Simulation summary

* KMnP (space group P4/nmm): r2SCAN+rVV10 max. atomic moment 3.89 Bohr magnetons, magnetisation μ0M 0.00 T, lowest energy among non-FM spin configurations, referenced to FM -472 meV per magnetic atom [observed: ordered moment = 3.96 μB (powder, for Mn, 12 K, neutron diffraction)]